ZnIn6SiN8 [P-42m], Al substituting for Si, 1 in 4 / r2SCAN+rVV10 / max. atomic spin moment ms 0.065 μ_B
strontium dialuminate [C2/c], tellurium atom occupying an aluminum lattice site (site 1 of 2), 1-in-8 replacement / DFT-r2SCAN (remark: doubtful: the result may have an error that comes from the set-up or the analysis) / max. atomic spin moment ms 0.203 μ_B
(100)-oriented Cs₂AuMnBr₆ surface [I4/mmm], 7.7 Å thick film / DFT-HSE06 / max. atomic spin moment ms 4.059 μ_B
(010)-oriented SrMn₂F₆ surface [C2/m], 4.1 Å thick film / r2SCAN+rVV10 (remark: not the ground state) / max. atomic spin moment ms 4.251 μ_B
Mg24CSe23 [R3] / optB88-vdW / max. atomic spin moment ms 1.230 μ_B
Cu₂MoO₅ [C2/m] / DFT-HSE06 / max. atomic spin moment ms 0.748 μ_B
(112̄0)-oriented BaMnP₂S₈ surface [P3̄], 8.7 Å thick film / DFT (LDA) / max. atomic spin moment ms 3.698 μ_B
Mn₂GeI₆ [P3̄1m], free-standing 2D crystal, 1 monolayer / DFT-HSE06 (remark: not the ground state) / max. atomic spin moment ms 4.540 μ_B
Rb₃IrO₄ [I4/mmm] / DFT-r2SCAN / max. atomic spin moment ms 0.784 μ_B
BaUSi₂O₈ [Cmcm], neutral oxygen self-interstitial, supercell of 24 atoms / DFT-PBEsol / max. atomic spin moment ms 1.067 μ_B
Ba₂V₃O₉ [P2₁] / optB86b-vdW / max. atomic spin moment ms 0.917 μ_B
(010)-oriented Na₂AuCoO₄ surface [Amm2], 9.0 Å thick film / DFT-PBEsol (remark: not the ground state) / max. atomic spin moment ms 1.528 μ_B
CsKO₂ [C2/c], neutral potassium vacancy, supercell of 32 atoms / DFT-r2SCAN (remark: doubtful: the cell's symmetry or starting geometry may have kept it from a lower structure) / max. atomic spin moment ms 0.194 μ_B
CaMn₂SnO₆ [R3] / DFT-PBEsol / max. atomic spin moment ms 3.762 μ_B
RbEuS2 [R-3m], (11-20) surface, 4.1 Å film / DFT-PBEsol (remark: doubtful: the result may have an error that comes from the set-up or the analysis) / max. atomic spin moment ms 6.352 μ_B
caesium tetrachloroferrate(III) [Pnma] / DFT-r2SCAN / max. atomic spin moment ms 3.885 μ_B
SrRuCoO₆ [P312] / DFT-HSE06 / max. atomic spin moment ms 0.804 μ_B
(010)-oriented In₂CrTeO₈ surface [Cmmm], 6.9 Å thick film / r2SCAN+rVV10 / max. atomic spin moment ms 1.802 μ_B
Na3VF6 [P21/c] / LDA+U / max. atomic spin moment ms 1.826 μ_B
Gd₇O₁₂ [R3̄] / DFT-PBEsol / max. atomic spin moment ms 6.777 μ_B
BaNi₄O₈ [R3̄m], sulfur atom occupying a nickel lattice site (site 1 of 2), 1-in-8 replacement / DFT-HSE06 (remark: doubtful: the cells may be in different spin or electronic states, so their differences needn't come from the stated change) / max. atomic spin moment ms 1.730 μ_B
breathing pyrochlore CuGaCr₄S₈ / Hartree-Fock (remark: not the ground state) / max. atomic spin moment ms 3.168 μ_B; vs measured: ordered moment 2.47 μB (for Cr, 2 K, powder neutron diffraction)
Al₅B₂₀CN₂₄ [P1] / DFT (LDA) / max. atomic spin moment ms 0.266 μ_B
(100)-oriented FeGaAl surface [I4mm], 12.1 Å thick film / DFT-r2SCAN / max. atomic spin moment ms 2.962 μ_B
CsNiI3 [P63/mmc], (10-10) surface, 13.7 Å film / DFT-HSE06 (remark: not the ground state) / max. atomic spin moment ms 1.565 μ_B
Ag₂MnF₆ [C2/m] / DFT-PBEsol / max. atomic spin moment ms 2.553 μ_B
CaNi4O8 [R-3m] / DFT-HSE06 / max. atomic spin moment ms 1.728 μ_B
HfNb₂Cr₂N₅ [R3m], iron atom occupying a chromium lattice site (site 1 of 2), 1-in-8 replacement / r2SCAN+rVV10 / max. atomic spin moment ms 3.367 μ_B
(010)-oriented Mn₂Ag₂AlS₆ surface [C2/m], 10.1 Å thick film / HSEsol / max. atomic spin moment ms 3.681 μ_B
La₂FeAlO₆ [C2/m], cadmium atom occupying an iron lattice site, 1-in-4 replacement / DFT-r2SCAN (remark: not the ground state) / max. atomic spin moment ms 4.029 μ_B
MgZnPbMnO₆ [R3] / PBEsol+SOC / max. atomic spin moment ms 2.668 μ_B / maximum absolute local orbital moment 0.027 μ_B
CaMnC2O6 [R-3] / DFT-r2SCAN / max. atomic spin moment ms 4.571 μ_B